{"formula": "manganese", "sg": "Fm-3m, #225", "case": "(110) surface plane, 13.5 Å thick film", "xc": "DFT (LDA)", "remark": "doubtful", "theoretical bandgap [eV]": 0.00, "lab value": "bulk Mn (β, P4132): band gap = 0 eV (metallic, no gap)"}
{"formula": "VGe3", "sg": "Pm-3n", "case": "neutral H interstitial, 32-atom cell", "xc": "DFT (PBEsol)", "maximum change in position of a host atom [angstrom]": 0.208}
{"formula": "Y2O3", "sg": "Pccn", "xc": "DFT (r2SCAN)", "cell volume per atom [Å3/atom]": 14.7, "lab value": "Y2O3 (Ia-3): volume = 14.89 Å³/atom (diffraction)"}
{"formula": "Ga₂AlAs₂Sb", "sg": "Imm2, #44", "xc": "SevenNet-0 (machine-learned potential)", "Debye temperature ΘD from the average sound velocity [K]": 240.5}
{"formula": "ordered Ta₀.₅Nb₀.₅Ru₃", "sg": "P4/mmm, #123", "case": "v_Ta⁰ center, 32-atom supercell, elemental reference states", "xc": "SevenNet-0 (machine-learned potential)", "formation energy E_f [eV]": 3.69}
{"formula": "rock-salt tin selenide", "sg": "Fm-3m, #225", "case": "Al_Sn center, 1 out of 16", "xc": "DFT (PBEsol)", "a-axis length [angstrom]": 5.919, "mean dopant–neighbour distance over the 6 closest atoms [angstrom]": 2.739, "per-atom volume change ΔV/V0 [%]": -1.383}
{"formula": "AgPtGa8", "sg": "C222", "xc": "optB88-vdW", "density of states within about 0.4 eV of the Fermi energy [states/eV per atom]": 0.362}
{"formula": "SrLi₄CTe", "sg": "R3m, #160", "case": "(11-20) surface plane, 4.3 Å thick film", "xc": "DFT (PBE)", "remark": "doubtful: the cells may differ in a second way, such as a distortion that only some of them made, so their differences needn't come from the stated change", "EA [eV]": 2.56}